Simulation summary

| Compound | Space group | Case | experimental value | Method | Result |
|---|---|---|---|---|---|
| layered lithium chromium oxide | R-3m | - | - | G₀W₀@HSE06 | least direct gap within one spin by G0W0 from HSE06 5.68 eV; splitting of the conduction edge between the spins by G0W0 from HSE06 0.00 eV; band gap by G0W0 from HSE06 5.63 eV; splitting of the valence edge between the spins by G0W0 from HSE06 0.00 eV |
| PbSe (lead(II) selenide) | Cmcm | gap: HSE06, wavelength: 589, thickness: 500 | PbSe (Fm-3m): electronic permittivity = 22.9 | r2SCAN+rVV10 with independent particles and HSE06's gap | electronic permittivity by independent particles 14.79 |
| F4La2Te | R-3m | - | - | r2SCAN+U | shear modulus 42.3 GPa; Young's modulus 110 GPa |
| CaLaNS | Pnma | - | - | r2SCAN+rVV10 | net moment 0.00 μB per atom |
| LiLuO2 (lithium lutetium oxide) | Pmmn | - | - | PBE0 | volume 11.9 Å³ per atom |
| SbOCl | P4/nmm | - | SbOCl (monoclinic, P21/c): formation enthalpy = -374 kJ/mol | r2SCAN+rVV10 | energy of formation -1.31 eV per atom |
| MnFeF6 (manganese iron fluoride) | I4/mmm | - | - | r2SCAN+U | energy of formation -2.67 eV per atom |
| Li2Fe4S7 (lithium iron sulfide) | P1 | compare: mixture | - | DFT-LDA | volume in LDA 15.13 Å³ per atom; formation energy in LDA -0.535 eV per atom; largest moment on an atom in LDA 0.00 μB |